Simulation summary

At the r2SCAN level, PbCdSSe (P2/m, No. 10) shows a mean density of states in a window of roughly ±0.2 eV centred on E_F of 0.118 states/eV per atom.

According to PBEsol, CoPd5 (P-62m) (spins parallel) has an a of 4.691 angstrom, a cell length c of 4.425 angstrom, a density of 11.64 g cm⁻³ and an average distance from each atom to its closest neighbor of 2.679 angstrom.

At the r2SCAN level, TaVSi3C5 (Cm, No. 8) shows a density of 5.510 g cm⁻³, an average distance from each atom to its closest neighbor of 1.910 angstrom, an a of 10.44 angstrom, a lattice parameter b of 3.155 angstrom, a cell length c of 7.932 angstrom and a lattice parameter β (conventional cell) of 119.8 degrees.

At the LDA level, BaYCu2Si2 (P-3m1, No. 164) shows a mean density of states in a window of roughly ±0.2 eV centred on E_F of 0.436 states/eV per atom.

At the SevenNet-0 (machine-learned potential) level, AuCu2Al3 (P4/mmm) shows a minimum optical phonon frequency ω_min at the Γ point (imaginary modes negative) of 47.93 cm⁻¹.

At the LDA level, Cu2CoI4 (Fmm2, No. 42) (+0.75% biaxial strain in the (001) plane) shows a largest local spin magnetic moment μ_spin of 2.125 μB.

At the PBEsol level, Ti4CdAg (Pmmn, No. 59) shows a mean density of states in a window of roughly ±0.4 eV centred on E_F of 0.843 states/eV per atom, a G_VRH of 41.52 GPa, a modulus of elasticity (Hill average) of 110.9 GPa, a Voigt-Reuss-Hill Poisson ratio ν_VRH of 0.335, a longitudinal acoustic velocity (polycrystalline average) of 5.008 km/s and a polycrystalline shear wave velocity of 2.495 km/s.

According to MACE-MPA-0 (machine-learned potential), Cs3Ag2I (P4/mmm, No. 123) (+1.5% uniaxial strain along [100]) has an E_strained − E_unstrained of 0.537 meV/atom and a σ_uniaxial (tensile > 0) of 0.240 GPa.

According to r2SCAN, CoNiAl12 (P-1, No. 2) (-1.2% uniaxial strain along [001]) has a mean atomic volume of 14.9 Å3/atom.

At the rMS-RPBEl level, In2Au4SbBi (Cccm, No. 66) (remark: doubtful: it includes the strain energy of another functional's geometry) shows an energy relative to the Fmmm ordering of 10.62 meV/atom.

According to PBEsol, Pd4In3 (R-3, No. 148) (remark: without LO-TO splitting) has a top zone-centre optical mode of 192 cm⁻¹.

According to HSE06, LiCuAg2Cl4 (Amm2, No. 38) has a calculated E_gap of 2.46 eV.

At the optPBE-vdW level, Nb7C2N5 (Immm, No. 71) (Immm order with 48% unlike pairs) shows a mean density of states in a window of roughly ±0.4 eV centred on E_F of 0.464 states/eV per atom.

At the r2SCAN level, Ta4AuC2As (P-6m2, No. 187) (-1.6% biaxial strain in the (0001) plane) shows an E_strained − E_unstrained of 8.695 meV/atom and an average in-plane stress (tensile positive) of -5.220 GPa.

According to SOGGA, Mn2RuIn (F-43m) has a formation energy from the elements of 0.16 eV/atom.

At the HSE06 level, SrTa2O6 (P4/mmm) (+2% biaxial strain in the (001) plane) shows a calculated minimum vertical band gap of 4.140 eV, a median of the optical transition energies of 9.187 eV, an E_strained − E_unstrained of 14.95 meV/atom and an average in-plane stress (tensile positive) of 8.762 GPa. Measurements on unstrained SrTa2O6 (orthorhombic, Pnma) find a band gap of 4.4 eV.

At the rev-vdW-DF2 level, Mg2ZnCdO4 (P-1) (remark: doubtful: it includes the strain energy of another functional's geometry) shows a formation energy from the elements of -2.09 eV/atom.

According to rVV10, C15H15N3O2 (P-1, No. 2) (at 3 GPa) has a mean atomic volume of 7.9 Å3/atom. When C15H15N3O2 (P-1) at ambient pressure is measured, the volume is 9.46 Å³/atom (120 K, diffraction).

According to rVV10, C8H20AsLiO4 (C2/c) (at 3 GPa) (remark: without LO-TO splitting) has a top zone-centre optical mode of 3074 cm⁻¹.

According to HSE06, an ultrathin sheet of Ge2Bi2Se5 (-0.5% biaxial strain in its plane) has a m_e* of 0.13 m_0.

According to r2SCAN, InGa2AlP4 (I-4) (remark: doubtful) has a m_e* of 0.34 m_0.

At the WC level, MgYAu2 (Amm2) (remark: doubtful: it relaxed to a cell whose proportions differ from the given one's by over 8%) shows a formation energy from the elements of -0.68 eV/atom.

At the PBEsol+D3(BJ) level, RbKC2O2 (Cmcm) (+3% uniaxial strain along [010]) shows a m_e* of 0.64 m_0.

According to MACE-MPA-0 (machine-learned potential), BiSbO2Se (Cmmm, No. 65) (-1.5% biaxial strain in the (001) plane) has a mean atomic volume of 17.9 Å3/atom.